## orthorhombic Al1 As2 K2 Na1 (#72)
r2SCAN+rVV10 results
atomic volume: 27 Å3/atom

## Ag2GeTeS2 (Cmc21)
r2SCAN+rVV10 results
atomic volume: 25 Å3/atom

## orthorhombic As4 Au2 Ba1 (#70)
r2SCAN+rVV10 results
atomic volume: 25 Å3/atom

## tetragonal Cu3 Se4 Si1 (#121)
HSE06+D3 results
atomic volume: 20 Å3/atom

## Ce2NiRh3 (R-3m)
DFT (r2SCAN) results
atomic volume: 17 Å3/atom

## tetragonal B1 Ca3 N3 (#123)
r2SCAN+rVV10 results
atomic volume: 14 Å3/atom
experimental value: volume = 14.78 Å³/atom (diffraction)

## orthorhombic Al1 N1 Ti3 (#63)
DFT (r2SCAN) results
atomic volume: 14 Å3/atom

## Sr3Au8Sn3 (Pnnm)
DFT (r2SCAN) results
atomic volume: 23 Å3/atom
experimental value: volume = 22.72 Å³/atom (273 K, diffraction)

## wurtzite ZnSe (P63mc)
r2SCAN+rVV10 results
atomic volume: 22 Å3/atom
experimental value: volume = 22.39 Å³/atom (diffraction)

## rhombohedral Cu3 Se1 Te3 V1 (#160)
DFT (r2SCAN) results
atomic volume: 25 Å3/atom

## orthorhombic B8 Ga1 Ni9 (#63)
DFT (r2SCAN) results
atomic volume: 8 Å3/atom

## monoclinic Gd2MoO6
r2SCAN+rVV10 results
atomic volume: 13 Å3/atom

## triclinic As2 Ca1 P1 (#2)
r2SCAN+rVV10 results
atomic volume: 22 Å3/atom

## orthorhombic Ca1 Mn1 Na1 O4 (#63)
r2SCAN+U results
atomic volume: 14 Å3/atom

## tetragonal Dy1 P2 Ru2 (#139)
DFT (r2SCAN) results
atomic volume: 15 Å3/atom

## Tm2Mn2Co15 (R-3m)
DFT (r2SCAN) results
atomic volume: 13 Å3/atom